Calculated properties

Formula, Symmetry, Case, measured, Functional, Remark, Result
tetragonal BaCa2PSb, "P4mm, No. 99", -, -, vdW-DF3-opt2, -, volume 37.1 Å³/atom
InGa4PSb4, I-4, -, -, HSE06, -, calculated band gap 0.86 eV
trigonal MgO2Sr, "P3121, No. 152", on the lattice of BaMgO2, -, HSE06, -, calculated smallest direct gap 4.433 eV
orthorhombic CaGa2N2P2Si, "Fmm2, No. 42", -, -, HISS+SOC, -, calculated band gap 0.83 eV
trigonal Mg2P2Sr, "P-3m1, No. 164", -, -, HSE06, -, calculated smallest direct gap 3.001 eV
triclinic BaCu2S3SeSi, "P1, No. 1", -, -, r2SCAN, -, density 4.212 g/cm³; mean distance to the nearest neighbour 2.317 Å; lattice constant a 6.057 Å; lattice constant b 6.140 Å; lattice constant c 6.444 Å; mean distance from the Si site to its 4 nearest neighbours 2.177 Å
trigonal Ca2Se3Sr, "P-3m1, No. 164", -, -, r2SCAN, without LO-TO splitting, highest zone-center phonon frequency 253 cm-1
orthorhombic Al2OS7W2, "Imm2, No. 44", -, -, r2SCAN, doubtful, density of states within about 0.4 eV of the Fermi level 0.243 states/eV per atom
cubic Ba4PoTe3, "Pm-3m, No. 221", +1.6% biaxial strain in the (001) plane, -, r2SCAN, -, "energy relative to the unstrained cell 5.229 meV/atom; mean in-plane stress, positive in tension 1.118 GPa"
Hf3Sb, Pm-3n, -, -, PET-MAD-S 1.6 (machine-learned potential), without LO-TO splitting, highest zone-center phonon frequency 202 cm-1
tetragonal LaMg6Sc, "P4/mmm, No. 123", -, -, HSE06, doubtful: it includes the strain energy of another functional's geometry, formation energy -0.09 eV/atom
orthorhombic In3SbSe2, "Immm, No. 71", at 0.5 GPa, -, r2SCAN, -, volume 25.9 Å³/atom
monoclinic ordered GeS0.6Te0.4, "C2/m, No. 12", -, -, HISS+SOC, -, calculated smallest direct gap 0.702 eV
Pb2SnSiAs4, I-4, -, -, r2SCAN, without LO-TO splitting, highest zone-center phonon frequency 382 cm-1
tetragonal AlMoV4, "P4/mmm, No. 123", -, -, HSE06, -, volume 13.7 Å³/atom
rhombohedral BiMn2O6Y, "R3, No. 146", -, -, PBEsol+SOC, -, "largest spin moment on one atom 3.890 μB; largest orbital moment on one atom, in size 0.019 μB"
trigonal CaO6SiTe, "P312, No. 149", -, -, HSE06, -, calculated smallest direct gap 5.703 eV
tetragonal C6Si5Sn, "P-4m2, No. 115", -, -, TASK, doubtful, mean electron effective mass 0.28 m_e
antiperovskite AlLa3N, "Pm-3m, No. 221", -, -, PBEsol, without LO-TO splitting, highest zone-center phonon frequency 323 cm-1
orthorhombic ordered W0.25Mo0.75, "Immm, No. 71", -, -, PBEsol, -, volume 15.4 Å³/atom
RbRhTe2, P-3m1, -, -, GW (G0W0 from r²SCAN), -, calculated band gap 1.32 eV
trigonal Pt3SSe3Te2, "P3m1, No. 156", -, -, BEEF-vdW, -, formation energy -0.31 eV/atom
tetragonal CO2, "P42/mnm, No. 136", at 6 GPa, "CO2 (Pa-3) at ambient pressure: volume 14.82 Å³/atom (150 K, diffraction)", r²SCAN+D3(BJ), -, volume 10.7 Å³/atom
rhombohedral CdMg2O6Te, "R3, No. 146", -, -, PBEsol, -, mean electron effective mass 0.32 m_e
Ga2PSb, I-42d, -, -, PBEsol, -, volume 23.9 Å³/atom
orthorhombic Hf3InIr6Mg2, "Immm, No. 71", -, -, r2SCAN, -, calculated band gap 0.00 eV
rhombohedral F6PbRe, "R-3, No. 148", -, -, r2SCAN, doubtful: it relaxed to a cell whose proportions differ from the given one's by over 8%; without LO-TO splitting, highest zone-center phonon frequency 616 cm-1
trigonal HfS6SnZr, "P312, No. 149", -, -, HSE06+D3(BJ), -, calculated band gap 1.01 eV
monoclinic Al3P4Zn5, "Cm, No. 8", -, -, HSE06, -, density of states within about 0.4 eV of the Fermi level 0.305 states/eV per atom
tetragonal AgAlO4Zn2, "I-42m, No. 121", -, -, r2SCAN, -, hole mass (harmonic mean over directions) 2.218 m_e
rhombohedral LaNaO6Sn2, "R3, No. 146", -, -, r2SCAN, doubtful; without LO-TO splitting, highest zone-center phonon frequency 760 cm-1
monoclinic Ge2I6V, "C2/m, No. 12", -, -, rVV10, -, volume 35.2 Å³/atom